Compound, Symmetry, Case, measured, Method, Remark, Result
Bi4O3Se3, C2, -, -, PBE+D3(BJ), -, d_avg (Se site to first-shell neighbours) 2.844 Å
tetragonal SrZrO3, I4/mcm, +1.2% biaxial strain in the (001) plane, -, rigid-ion Morse (force field), -, energy relative to the unstrained structure 4.123 meV atom⁻¹; ⟨σ_∥⟩ (tension positive) 3.813 GPa
tetragonal Sr2HfSnO6, No. 83, -, -, r2SCAN, -, effective mass of electrons 0.47 m0
cubic Nb2Fe21C6, No. 225, -, -, PBE, -, formation energy from the elements -0.02 eV atom⁻¹
tetragonal AgGaSeTe, No. 99, -, -, SCAN, -, calculated band gap 0.00 eV
cubic ScGaO3, No. 221, -, -, r2SCAN, -, effective mass of electrons 0.73 m0
tetragonal nickel (Ni), No. 139, -, "Ni (Fm-3m): volume = 10.94 Å³/atom (293 K, diffraction)", MACE-MPA-0 (machine-learned potential), -, average volume per atom 10.9 Å^3/atom
orthorhombic TiSnS4, No. 74, "ε = +1% along [001], all other strain components zero", -, PBE, -, calculated band gap 0.00 eV
hexagonal barium sulphide (BaS), No. 194, "ε = +2.4% along [1-100], all other strain components zero", "unstrained BaS (NaCl type, Fm-3m): band gap = 3.81 eV (single crystal, 2 K, indirect, X conduction band to Gamma valence band)", GW (G0W0 from PBEsol), -, calculated band gap 3.69 eV
tetragonal TaZrCu, No. 107, -, -, PBEsol, -, bulk modulus 149 GPa
tetragonal BaSrIrO4, No. 107, -, -, MACE-MPA-0 (machine-learned potential), -, arithmetic mean of the Voigt and Reuss shear moduli 46.94 GPa; E_VRH 123.7 GPa; elastic constant C11 171.0 GPa; elastic constant C12 83.39 GPa; elastic constant C13 75.21 GPa; elastic constant C33 212.1 GPa
cubic manganese metal (Mn), No. 225, pressurized to 6 GPa, -, r2SCAN, -, electronic density of states near the Fermi level (within about 0.2 eV) 1.278 states/eV per atom; average band velocity magnitude at E_F 4.438 10⁵ m/s
BiSbSTe2, -, "two-dimensional structure, under an in-plane biaxial strain of +0.5%", -, PBE+SOC, -, ionization potential 5.17 eV
orthorhombic InGaAlP3, No. 44, -, -, LDA, doubtful, effective mass of electrons 0.16 m0
trigonal In4Te2SeS, No. 156, (0001)-plane biaxial strain: -0.75%, -, PBE+D3(BJ), -, calculated band gap 0.33 eV
Sc2AlP3, P-6m2, -, -, PET-OMat-S (machine-learned potential), -, average volume per atom 18.3 Å^3/atom